First-principles data

Q: What does HSEsol give for the (100) surface plane of sodium peroxide (NaO) (Immm) (d_slab = 12.5 Å)?
A: The calculated band gap is 3.10 eV.

Q: What does hybrid DFT (HSE06) give for the (100) surface of Ni5O8 (C2/m) (4.5 Å film) (remark: not the ground state)?
A: The calculated band gap is 2.50 eV.

Task: estimate the HISS result for BaF₅IPb₂(100) (P4/nmm) (d_slab = 12.0 Å).
Answer: calculated band gap 4.19 eV

Task: estimate the hybrid DFT (HSE06) result for the (101̄0) surface plane of Ni-Ag-Cu compound NiAgCu₄ (P3̄m1) (d_slab = 9.0 Å).
Answer: calculated band gap 0.00 eV

Task: estimate the N12-SX result for the (110) surface plane of strontium platinum hydride Sr₂PtH₆ (Cmce) (d_slab = 7.7 Å).
Answer: calculated band gap 2.95 eV

Q: What does hybrid DFT (HSE06) give for the (100) surface of YRh2Ga2 (P4/nmm) (8.4 Å film)?
A: The calculated band gap is 0.00 eV.

Q: What does optB86b-vdW give for the strontium copper bismuth sulfide SrCuBiS₃ (P2₁/m)?
A: The calculated band gap is 0.93 eV.

Q: What does r²SCAN+SOC give for GeLaNRu₂ (Cmcm)?
A: The calculated band gap is 0.00 eV.

Task: estimate the DFT (r2SCAN) result for the (110) surface plane of Nb-Rh-Al compound NbRh₄Al₅ (P4/mmm) (d_slab = 4.2 Å).
Answer: calculated band gap 0.00 eV

Q: What does hybrid DFT (HSE06) give for the (100) surface plane of rubidium silver bismuth chloride (Rb₂AgBiCl₆) (I4/m) (d_slab = 3.7 Å)?
A: The calculated band gap is 1.08 eV.

When bulk Nb3Au (A15, Pm-3n) is measured, the band gap is 0 eV (a metal, no gap).
Task: estimate the DFT (r2SCAN) result for the (110) surface plane of Nb-Au compound Nb₃Au (P4/mmm) (d_slab = 7.1 Å).
Answer: calculated band gap 0.00 eV

Task: estimate the HSE12s result for the scandium oxide Sc₃O (P6₃22).
Answer: calculated band gap 0.00 eV

In the lab, bulk Ti (P63/mmc) shows a band gap of 0 eV (a metal, no gap).
Task: estimate the HISS result for hcp titanium(101̄1) (d_slab = 11.0 Å).
Answer: calculated band gap 0.00 eV

Task: estimate the DFT-LDA result for ordered Ga₁.₅Al₀.₅NP(112̄0) (R3m) (d_slab = 3.5 Å).
Answer: calculated band gap 2.37 eV

Q: What does r²SCAN+SOC give for the (001) surface plane of Pd-Au-Sn compound Pd₃AuSn (C2/c) (d_slab = 6.9 Å)?
A: The calculated band gap is 0.00 eV.

Q: What does hybrid DFT (HSE06) give for the (100) surface plane of gold silver antimonide Au₄Ag₇Sb (C2/m) (d_slab = 13.0 Å)?
A: The calculated band gap is 0.00 eV.

Task: estimate the DFT (PBEsol) result for the (100) surface of TiTa (P4/nmm) (4.9 Å film).
Answer: calculated band gap 0.00 eV

In the lab, bulk Ta2Si (I4/mcm) shows a band gap of 0 eV (metallic, no gap).
Task: estimate the DFT (PBEsol) result for the (100) surface plane of ditantalum silicide (Ta₂Si) (Pnma) (d_slab = 6.7 Å).
Answer: calculated band gap 0.00 eV

Q: What does DFT-LDA give for ordered CoIn₀.₂Al₀.₈(110) (P4/mmm) (d_slab = 6.0 Å)?
A: The calculated band gap is 0.00 eV.

Q: What does DFT (r2SCAN) give for Ag4Hg2Sn2SeS3Te4 (Cm)?
A: The calculated band gap is 0.00 eV.

Task: estimate the hybrid DFT (HSE06) result for the (110) surface plane of Fe-Ni-Al compound Fe₄NiAl₅ (P4/mmm) (d_slab = 4.0 Å).
Answer: calculated band gap 0.00 eV

Task: estimate the hybrid DFT (HSE06) result for the (112̄0) surface plane of lutetium bismuth oxide LuBiO₃ (R3c) (d_slab = 5.9 Å).
Answer: calculated band gap 4.30 eV

Task: estimate the hybrid DFT (HSE06) result for the (11-20) surface of CuInO3 (R3m) (6.8 Å film).
Answer: calculated band gap 1.05 eV

Task: estimate the DFT-LDA result for a (100) surface slab of Mn-Pd-Ga compound MnPd₂Ga (approximately 8 Å in thickness, {110}-oriented in the parent tetragonal frame, indium in place of the outermost gallium).
Answer: calculated band gap 0.00 eV

Q: What does hybrid DFT (HSE06) give for a (112̄0) surface slab of gadolinium oxide (Gd₂O₃) (~7 Å thick)?
A: The calculated band gap is 3.65 eV.

Q: What does DFT (PBEsol) give for the (101̄0) surface plane of Ba-Sr compound Ba₂Sr₇ (P3̄m1) (d_slab = 11.6 Å)?
A: The calculated band gap is 0.00 eV.

Task: estimate the WC result for Pd4Au3In2 (C2/m).
Answer: calculated band gap 0.00 eV

Task: estimate the r²SCAN+D4 result for a sheet of Ga6Te4SeS (Cm) (2 layers).
Answer: calculated band gap 1.72 eV

Q: What does optB88-vdW give for the (100) surface plane of tantalum niobium tungsten silicide TaNbWSi₆ (Fmm2) (d_slab = 9.2 Å)?
A: The calculated band gap is 0.00 eV.

Q: What does hybrid DFT (HSE06) give for the (010) surface plane of niobium diphosphide (NbP₂) (C2/m) (d_slab = 6.5 Å)?
A: The calculated band gap is 0.00 eV.

Q: What does HISS give for Ru2Rh3Pt4 (C2/m)?
A: The calculated band gap is 0.00 eV.

Task: estimate the revTPSS result for the silver gold aluminum oxide Ag₃AuAl₄O₈ (Imm2).
Answer: calculated band gap 0.86 eV